Simulation summary

MoHfN2 in P-6m2, (11-20)-oriented surface, 5.9 Å thick layer / DFT (LDA) / theoretical band gap 0.00 eV
Al2GaAs3 in Imm2 / PET-MAD-S 1.6 (machine-learned potential) / average volume per atom 22.9 Å³/atom
SnO2 in P3121, (0001)-oriented surface, 6.3 Å thick layer / DFT (PBEsol) / theoretical lowest direct band-gap energy E_dir 1.528 eV; vs experiment: bulk SnO2 (P42/mnm): band gap = 3.5 eV (approximate)
C40 CrSi2 in P6222, (0001) surface, 4.2 Å film / DFT (PBE) (remark: doubtful) / E_vac − EF 4.35 eV; vs experiment: CrSi2 (P6222): work function = 3.78 eV
CsBC7 in Amm2, P_C center (site 2 of 5), doped with 14.3% phosphorus / DFT (PBEsol) (remark: doubtful) / unit cell dimension a 5.999 angstrom
ZrHfSe3Te in P3m1, Sb_Te center, 1 in every 4 substituted / PET-MAD-S 1.6 (machine-learned potential) (remark: doubtful: it includes the strain energy of another functional's geometry) / substitution energy E_sub 1.61 eV
MnP-type PtGe in Pnma, (001) surface, 12.3 Å film / DFT (LDA) / E_vac − EF 4.85 eV
MoN2 in P63/mmc / DFT (PBEsol) / unit cell dimension a 2.888 angstrom / cell parameter along the c axis 7.702 angstrom
VTa2N3 in P-62m, (10-11)-oriented surface, 4.8 Å thick layer / DFT (PBEsol) / avg. NN distance rNN 1.948 angstrom / z_max − z_min of the slab's atomic positions 4.034 angstrom / minimum interatomic distance 1.895 angstrom
B19 TiPt in Pmma, (100) surface, 11.4 Å film / DFT (PBEsol) / E_vac − EF 4.13 eV
LuNi2B2C in I4/mmm, (100) surface, 6.8 Å film / DFT (r2SCAN) / E_vac − EF 4.30 eV
MgZn2S2Se in P3m1, (11-20) surface, 5.9 Å film / DFT (PBE) / avg. NN distance rNN 2.349 angstrom / z_max − z_min of the slab's atomic positions 4.580 angstrom / minimum interatomic distance 2.274 angstrom
RuTe2 in Pa-3, V_Ru× center, in the tellurium-rich limit, using a cell of 24 atoms / MACE-MPA-0 (machine-learned potential) / defect formation energy 0.44 eV
Ga-I, (010)-oriented surface, 11.7 Å thick layer / DFT (r2SCAN) / E_vac − EF 4.57 eV; vs experiment: Ga (Cmce): work function = 4.2 eV
BiSbS3 in Cm, freestanding sheet, 2-layer-thick film / vdW-DF-cx (remark: doubtful) / valence band maximum below the vacuum level 5.81 eV
TaP4 in C2/c, V_P× center (next to 2 P and 2 Ta), 30-atom supercell / DFT (PBEsol) / mean density of states in a window of roughly ±0.4 eV centred on EF 0.395 states/eV per atom
AlGa5N5P in R3, P_N× center (site 3 of 3), 24-atom supercell, referenced to the pure elements / SCAN (remark: doubtful: it includes the strain energy of another functional's geometry) / defect formation energy 2.71 eV
HfPb2Si3N8 in Pm / revPBE (remark: doubtful: it includes the strain energy of another functional's geometry) / formation energy from the elements -0.08 eV/atom
C15 W2Hf in Fd-3m, Sc_Hf center, 1 in every 8 substituted / DFT (PBEsol) / mean density of states in a window of roughly ±0.4 eV centred on EF 0.497 states/eV per atom
Cu2AgNi in P-3m1 / DFT (PBE) / minimum optical phonon frequency ω_min at the Γ point (imaginary modes negative) 58.41 cm⁻¹
Cs2O in R-3m, (11-20)-oriented surface, 6.4 Å thick layer / MACE-MPA-0 (machine-learned potential) / surface formation energy 0.18 J/m^2
CrMo3N4 in P-3m1 / DFT (r2SCAN) (remark: doubtful) / mean density of states in a window of roughly ±0.2 eV centred on EF 0.448 states/eV per atom
Ga3Fe in P42/mnm, (001)-oriented surface, 16.4 Å thick layer / AM05 (remark: doubtful: it includes the strain energy of another functional's geometry) / surface formation energy 2.00 J/m^2
Ag3Ta in Pm-3m, (111)-oriented surface, 4.8 Å thick layer / WC (remark: doubtful: it includes the strain energy of another functional's geometry) / surface formation energy 1.09 J/m^2
WMo3S8 in Cm, sheet, 2 layers / DFT (PBE) / hole effective mass (harmonic mean over directions) 1.014 mₑ
Zn4SSe2Te in P3m1 / Stillinger-Weber (force field) / average volume per atom 23.7 Å³/atom
Al2InLuO6 in R3 / DFT (PBEsol) / average volume per atom 10.1 Å³/atom
Bi3SbTe6, neutral Te vacancy (site 5 of 6) in a sheet, 20-atom cell / DFT (PBE) (remark: doubtful) / valence band maximum below the vacuum level 4.76 eV
Sn3NbS8 in P-3m1 / vdW-DF-C09 (remark: doubtful) / mean density of states in a window of roughly ±0.4 eV centred on EF 0.306 states/eV per atom
CdZnS2 in P3m1, (11-20) surface, 7.9 Å film / revPBE / valence band maximum below the vacuum level 6.10 eV
KRb3F2Cl2 in Pm / DFT (PBEsol) (remark: doubtful: it includes the strain energy of another functional's geometry) / ΔH_mix relative to Rb2FCl (Pma2) and K2FCl (Pma2) 9.332 meV atom⁻¹
VWS4 in P-6m2 / PBE+D3(BJ) / unit cell dimension a 3.147 angstrom / cell parameter along the c axis 11.86 angstrom